DFT results

Compound  Symmetry  Case  Functional  Remark  Result  expt.
MgGa2Te4  I-4  -  r2SCAN meta-GGA  -  ρ 4.89 g/cm^3; decomposition energy (negative if stable) -7 meV atom⁻¹; cohesive energy E$_{c}$ 2.95 eV per atom  -
triclinic Sr$_{4}$GeSi$_{3}$O$_{8}$(OH)$_{8}$  P1  -  r2SCAN meta-GGA  -  ρ 3.62 g/cm^3; decomposition energy (negative if stable) 3 meV atom⁻¹; cohesive energy E$_{c}$ 5.09 eV per atom  -
orthorhombic TiSn$_{3}$O$_{5}$  Pmc2$_{1}$  -  HSEsol  -  E$_{form}$ -1.90 eV per atom  -
cubic Cu$_{3}$WO$_{6}$  Pa-3  -  HSE06 hybrid DFT  -  calculated minimum vertical gap between the valence and conduction bands 3.51 eV  -
orthorhombic TiRuO$_{4}$  Cmmm  -  r2SCAN meta-GGA  -  ρ 5.59 g/cm^3; decomposition energy (negative if stable) 62 meV atom⁻¹; cohesive energy E$_{c}$ 5.92 eV per atom; D(E$_{F}$) 0.10 per eV per atom  -
tetragonal NaCoNiAl$_{3}$Si  P4/nmm  -  r2SCAN meta-GGA  -  ρ 3.86 g/cm^3; cohesive energy E$_{c}$ 4.07 eV per atom; D(E$_{F}$) 0.203 per eV per atom  -
tetragonal SiS$_{2}$  -  -  r2SCAN+rVV10  -  ρ 2.36 g/cm^3; decomposition energy (negative if stable) 6 meV atom⁻¹; cohesive energy E$_{c}$ 4.39 eV per atom  SiS2 (Ibam): density 2020 kg/m³ (298 K), cohesive energy 4.21 eV per atom (heats of formation)
HfNiGe  F-43m  -  r2SCAN+rVV10  -  average volume per atom 16.2 Å3/atom  -
BiSnNb2S4  P-3m1  (0001) surface  r2SCAN+rVV10  -  E$_{vac}$ − E$_{F}$ 6.03 eV  -
cubic MgInF$_{3}$  Pm-3m  -  r2SCAN+rVV10  -  bulk elastic modulus 82 GPa  -
monoclinic CaSc$_{4}$Al$_{6}$O$_{16}$  C2/m  -  r2SCAN meta-GGA  -  ρ 3.39 g/cm^3; decomposition energy (negative if stable) 41 meV atom⁻¹; cohesive energy E$_{c}$ 6.63 eV per atom  -
orthorhombic CaLa$_{2}$Co  Pnma  -  r2SCAN meta-GGA  -  calculated bandgap energy 0.00 eV  -
tetragonal CaN$_{4}$  I4$_{1}$/amd  -  DFT (PBEsol)  -  magnetic moment 0.00 μB per atom  -
orthorhombic Tl$_{2}$TiO$_{3}$(001)  Pnma  -  r2SCAN meta-GGA  perhaps lowered by a distortion  γ$_{surf}$ 0.26 J/m2  -
triclinic Mg$_{11}$InSe$_{4}$S$_{8}$  P1  -  r2SCANh  -  calculated bandgap energy 1.44 eV  -
tetragonal Pt$_{3}$Ga$_{2}$Si$_{4}$  P4/mbm  -  r2SCAN meta-GGA  -  E$_{form}$ -0.50 eV per atom  -
tetragonal Mg$_{8}$MoCd$_{7}$AlSn$_{15}$As$_{32}$  P-4  -  r2SCAN+rVV10  the magnetic order is undecided  largest site-resolved magnetic moment 0.63 μ_B; spontaneous magnetization 0.01 T; FM stabilisation energy against the most favourable competing order 1 meV per magnetic atom  -
tetragonal Sc$_{4}$ZrN$_{5}$(310)  I4/m  -  r2SCAN meta-GGA  -  E$_{vac}$ − E$_{F}$ 2.35 eV  -
orthorhombic CsMgGaTe$_{3}$  Cmcm  -  HSE06+D3  -  E$_{form}$ -0.90 eV per atom  -
MgGa3OS4Cl  P-3m1  -  HSE06 hybrid DFT  -  calculated bandgap energy 2.32 eV  -
trigonal InSiAsO$_{6}$  P-31c  neutral O vacancy defect (VO)  HSE06 hybrid DFT  -  vacancy-induced change in total magnetic moment 0.00 μ_B  -
pyrochlore Bi$_{2}$Ir$_{2}$O$_{7}$  -  -  r2SCAN meta-GGA  -  shear modulus 90 GPa; E 235 GPa  -
tetragonal Li$_{2}$ScZrPd$_{2}$  P4mm  -  r2SCAN meta-GGA  the magnetic order is undecided  largest site-resolved magnetic moment 0.29 μ_B; spontaneous magnetization 0.00 T; spin polarization ratio at the Fermi energy (absolute value) 0.00 %; FM stabilisation energy against the most favourable competing order -3.9 meV per magnetic atom  -
monoclinic B$_{15}$PN$_{16}$  C2/m  -  HSE06+D3  -  E$_{form}$ -1.25 eV per atom  -
ilmenite NaNbO$_{3}$  -  ion: Na, by: vacancy, directions: 1  a learned potential (on structures that it relaxed and DFT didn't)  -  MLIP migration energy for vacancy-mediated Na diffusion along the most favorable pathway 0.44 eV  -
orthorhombic MnFe$_{2}$Sn$_{3}$(001)  Cmmm  -  r2SCAN meta-GGA  -  E$_{vac}$ − E$_{F}$ 4.66 eV  -
triclinic Sr$_{4}$La$_{5}$In$_{5}$Ta$_{2}$O$_{24}$  P-1  ion: Bi3+, site: La1  r2SCAN with spin-orbit coupling, ΔSCF  -  Bi³⁺ Stokes shift 0.34 eV  -
cubic LiZrNiIn  F-43m  -  r2SCAN meta-GGA  -  calculated bandgap energy 0.76 eV  -
monoclinic InSbO$_{4}$  P2$_{1}$/c  -  r2SCAN+rVV10  -  ρ 6.86 g/cm^3; decomposition energy (negative if stable) -98 meV atom⁻¹; cohesive energy E$_{c}$ 4.60 eV per atom  InSbO4 (monoclinic): density 6.89 g/cm³
rhombohedral AgCr$_{2}$Se$_{4}$(01-15)  R-3m  -  r2SCAN meta-GGA  -  γ$_{surf}$ 0.43 J/m2  -
monoclinic K$_{2}$WO$_{4}$  C2/m  -  r2SCAN meta-GGA  -  average volume per atom 18.3 Å3/atom  volume 18.36 Å³/atom (diffraction)
hexagonal CaMg$_{5}$N$_{4}$  P6$_{3}$/mmc  -  r2SCAN meta-GGA  -  ρ 2.63 g/cm^3; decomposition energy (negative if stable) 140 meV atom⁻¹; cohesive energy E$_{c}$ 3.79 eV per atom  -